At the HSE06@PBE level, rhombohedral GeSe(11-20) surface (t_film = 9.8 Å) shows a calculated direct gap E_g,dir of 1.145 eV. In experiments on bulk GeSe (Pnma), the smallest direct gap is 1.15 eV (single crystal, room-temperature absorption).

According to MACE-MPA-0 (machine-learned potential), N5ScV4 (P4/mmm, No. 123) has a formation enthalpy of -0.6 eV/atom.

According to r2SCAN+rVV10, Ag3Au3In2 (Pmm2, No. 25) (remark: doubtful: it includes the strain energy of another functional's geometry) has a formation enthalpy of 0.0 eV/atom.

At the r2SCAN level, neutral antisite Zn on the Cd sublattice (Zn_Cd) (site 2 of 3) in CdSeTeZn (Cm, No. 8) (24-atom simulation cell, with respect to the elemental phases) shows a defect formation energy of 0.0 eV.

According to PBEsol, the (11-20) surface of wurtzite AlP (P63mc) (7.7 Å film) has an electron affinity χ of 4.1 eV.

According to PBE, a F atom occupying an O lattice site (F_O) (site 3 of 6) in CdMg2O6Zn3 (P3m1, No. 156) (1/18 substitution) has a calculated largest eigenvalue gap in the neighborhood of the Fermi level of 0.318 eV and a calculated HOMO-LUMO gap of 0.000 eV.

According to PBEsol, ordered Na0.5Li0.5S (C2/m, No. 12) has a formation enthalpy of -0.9 eV/atom.

According to SCAN, Ge2PtZr(010) surface (Pmn2_1, No. 31) (t_film = 12.5 Å) (remark: doubtful: it includes the strain energy of another functional's geometry) has a γ_surf of 1.2 J m-2.

According to r2SCAN, Ag2PdSn(11-20) surface (P3m1, No. 156) (t_film = 4.6 Å) (remark: doubtful) has a mean density of states in a window of roughly ±0.2 eV centred on E_F of 0.447 states/eV per atom.

At the PBEsol level, the (100) surface of RuNbO4 (Cmmm) (6.5 Å film) shows an average nearest-neighbour interatomic distance of 1.914 Å, a slab thickness d between the centres of the outermost atoms of 6.010 Å and a shortest interatomic contact of 1.823 Å.

According to PBEsol, orthorhombic BCr(001) surface (t_film = 14.5 Å) has a mean density of states in a window of roughly ±0.2 eV centred on E_F of 0.707 states/eV per atom and a spin polarisation near the Fermi level of 5.75 %.

According to HSE06@PBE, LaLuO3(11-20) surface (P3m1, No. 156) (t_film = 7.5 Å) has a calculated bandgap of 4.4 eV. Experimentally, bulk LaLuO3 (perovskite, Pnma) has an optical gap of 5.6 eV.

According to PBEsol, Cd2Te3Zn (C2, No. 5) has an incompressibility of 44 GPa.

According to PBE, InGa3N2As2 (Pm) has a mean density of states in a window of roughly ±0.4 eV centred on E_F of 0.108 states/eV per atom.

According to rev-vdW-DF2, a two-dimensional (2D) nanosheet of 3R-GaSe (thickness of 4 layers) has a calculated bandgap of 1.0 eV. Experimentally, GaSe (R3m) has a band gap of 3.5 eV (film, doped, 1 layer, 77 K, Scanning tunnelling spectroscopy).

At the HSE06 level, BaTe3(100) surface (P-42_1m, No. 113) (t_film = 15.8 Å) (remark: doubtful: the k-mesh, or the interpolation on it, may be too coarse) shows a calculated direct gap E_g,dir of 1.408 eV.

According to PET-MAD-S 1.6 (machine-learned potential), C2Ge2PbSi2Ta (P2, No. 3) has a Debye temperature derived from elastic moduli of 297.4 K.

According to PBE, Ni substituting for Fe in Fe (I4/mmm) (under +3% of biaxial strain in the (001) plane, 12.5% Ni) has a mean density of states in a window of roughly ±0.4 eV centred on E_F of 0.933 states/eV per atom, a spin polarisation near the Fermi level of -28.81 %, a net μ_spin per cell of 18.67 μ_B and a max. atomic spin moment m_s of 2.614 μ_B.

At the r2SCAN level, a neutral Ir vacancy in IrO2 (P42/mnm) (24-atom cell) shows a mean density of states in a window of roughly ±0.4 eV centred on E_F of 0.514 states/eV per atom.

According to PET-MAD-S 1.6 (machine-learned potential), ordered CdSe0.25Te0.75 (R3m, No. 160) has a cell volume per atom of 34 Å³ per atom.

According to WC, a (001)-oriented film of Na3PS4 (about 14 Å thick, orientation given in the ordered crystal's axes, with selenium in place of the outermost sulfur) has an ionization potential of 5.8 eV.

According to PET-OMat-S (machine-learned potential), NbReSi4 (C2/m, No. 12) has a shear modulus (VRH average) of 158.6 GPa and a VRH-averaged elastic modulus E of 377.5 GPa.

According to Stillinger-Weber (force field), Cd5HgS6(010) surface (Cm, No. 8) (t_film = 18.9 Å) has a γ_surf of 0.9 J m-2.

According to PBEsol, IrRu(11-20) surface (P-6m2, No. 187) (t_film = 5.4 Å) has a calculated bandgap of 0.0 eV.